First-principles data

strontium hafnium sulfide in C2/m was studied in r2SCAN+rVV10, where its calculated E$_{g}$^dir equals 0.88 eV. SrCdHf$_{2}$O$_{6}$ in Pmc2$_{1}$ was studied in HSE, where its calculated E$_{g}$^dir equals 4.68 eV and its calculated fundamental gap including spin–orbit effects equals 4.56 eV. Sr$_{2}$Al$_{2}$SiO$_{7}$ in P$\bar{4}$2$_{1}$m was studied in HSE, where its calculated E$_{g}$^dir equals 6.16 eV. In the lab, Sr2Al2SiO7 (P-421m) shows an optical gap of 5.72 eV (tetragonal, powder, host absorption edge, undoped, diffuse reflectance). Within HSE, BaSr$_{2}$Tc$_{3}$O$_{9}$ in Imma is found to have a calculated E$_{g}$^dir of 2.77 eV, a crystallographic density D$_{x}$ of 6.63 g cm⁻³ and a formation energy with respect to competing phases of 6 meV per atom. C$_{3}$Sb$_{5}$As in Cmm2 was studied in r2SCAN+rVV10, where its calculated E$_{g}$^dir equals 0.99 eV. AlB$_{3}$C$_{3}$ in P2$_{1}$/c was studied in HSE, where its calculated E$_{g}$^dir equals 2.56 eV. chalcopyrite BeCN2 in I-42d was studied in HSE, where its calculated E$_{g}$^dir equals 5.18 eV. Within HSE, fergusonite YNbO4 in C2/c is found to have a calculated E$_{g}$^dir of 5.38 eV. When YNbO4 (C2/c) is measured, the band gap is 4.56 eV (monoclinic fergusonite, powder, 300 K, diffuse reflectance). LiLa$_{2}$V$_{3}$O$_{6}$(CO$_{3}$)$_{2}$ in P$\bar{1}$ was studied in HSE, where its calculated E$_{g}$^dir equals 2.16 eV. Cu$_{2}$MgMn$_{3}$O$_{8}$ in P4$_{3}$32 was studied in HSE, where its calculated E$_{g}$^dir equals 1.04 eV. Within HSE, AgMn$_{2}$InTe$_{4}$ in I$\bar{4}$2m is found to have a calculated E$_{g}$^dir of 2.13 eV and a calculated fundamental gap including spin–orbit effects of 1.95 eV. Bi$_{2}$CdO$_{2}$F$_{4}$ in I4mm was studied in HSE, where its calculated E$_{g}$^dir equals 3.80 eV. BaBe$_{2}$(BO$_{3}$)F$_{3}$ in P6$_{3}$ was studied in HSE, where its calculated E$_{g}$^dir equals 8.34 eV. Within r²SCAN, Ba$_{2}$ZrO$_{4}$ in P2$_{1}$/c is found to have a calculated E$_{g}$^dir of 3.49 eV. thallium(I) selenide in P31m was studied in HSE06+D3, where its calculated E$_{g}$^dir equals 1.35 eV and its crystallographic density D$_{x}$ equals 9.11 g cm⁻³. In the lab, Tl2Se (tetragonal, P4/n) shows a density of 9.05 g/cm³. Within r2SCAN+rVV10, AgGeSiTe4 in P2/c is found to have a calculated E$_{g}$^dir of 0.51 eV.